Within DFT-r2SCAN, Al1 C2 Cr2 V1 (No. 194) is found to have a largest atomic moment of 1.68 μB, a magnetisation of 0.62 T, a size of the spin polarisation at Fermi level of 44 % and a lead of parallel spins over the best other order of 7 meV per magnetic atom. Ba2 O6 Sn1 Ti1 (No. 225) was studied in DFT-r2SCAN, where its density equals 6.66 g/cm³, its energy above competing phases equals -2 meV/atom and its cohesive energy equals 5.84 eV/atom. Within DFT-r2SCAN, Ca1 Cu1 Li6 Mg2 (No. 166) is found to have a highest vibration at Γ, without the longitudinal shift of 379 cm⁻¹, a lowest optical vibration of 74 cm⁻¹ and a frequency of Ca in step with its own copies of 108 cm⁻¹. Within DFT-r2SCAN, Ba1 H4 O6 (No. 15) is found to have a net magnetic moment of 0.00 μB/atom. Within DFT-PBEsol, As1 Ba8 Pt3 (No. 164) (wavelength: 633, thickness: 200) is found to have a yellowness b* of 10, a chroma C* of 10, a share of sunlight that a flat surface absorbs of 60 %, a transmittance of daylight through a film 200 nm thick of 0.0 %, a width of the hyperbolic range of photon energy of 0.00 eV and a contrast of the reflectance between polarisations at 633 nm of 15 points. Within r²SCAN+rVV10, Br3 Cu2 Rb1 (No. 63) is found to have a density of 4.62 g/cm³, an energy above competing phases of 5 meV/atom and a cohesive energy of 3.15 eV/atom. Within r²SCAN+rVV10, calcium hexafluorosilicate (No. 148) is found to have a formation energy of -3.81 eV/atom. Experiment gives CaSiF6 (tetragonal) a formation enthalpy of -2824 kJ/mol (298.15 K). Ag2 Ba1 Te2 (No. 164) was studied in r²SCAN+rVV10, where its formation energy equals -0.88 eV/atom. Within DFT-r2SCAN, lithium tetrafluoroborate (No. 4) is found to have a density of 2.49 g/cm³ and a cohesive energy of 5.06 eV/atom. In the lab, LiBF4 (orthorhombic) shows a density of 1.967 g/cm³. Within a Pourbaix diagram (r²SCAN, with tabulated energies of ions and oxides), Ca1 In2 Sn2 (No. 65) (pH: 7) is found to have a driving force to decompose in water at pH 7 and 1.23 V of 5.16 eV per atom, a share of its atoms other than O and H that dissolve or leave as gas at pH 7 and 1.23 V of 20 % and a volume of the solids with oxygen that it turns into at pH 7 and 1.23 V, over its own of 1.5. Within DFT-PBEsol, C16 Hg1 K4 (No. 164) is found to have a net magnetic moment of 0.00 μB/atom. Within DFT-r2SCAN, As1 C1 Hf2 (No. 194) is found to have a net magnetic moment of 0.00 μB/atom. Within r²SCAN, of the electrons alone, at long wavelengths, RaHfSeS2 (I4/mcm) is found to have a birefringence of 0.062 and a refractive index of 2.863. ZrRuSb (F-43m) was studied in r²SCAN with the coupling to phonons, where its Sommerfeld coefficient γ in r2SCAN equals 16.39 mJ/(mol K²). Within DFT-r2SCAN, Be1 Ir1 Si1 (No. 62) is found to have a net magnetic moment of 0.00 μB/atom. Br1 I1 Zn1 (No. 156) was studied in r²SCAN+rVV10, where its formation energy equals -0.63 eV/atom.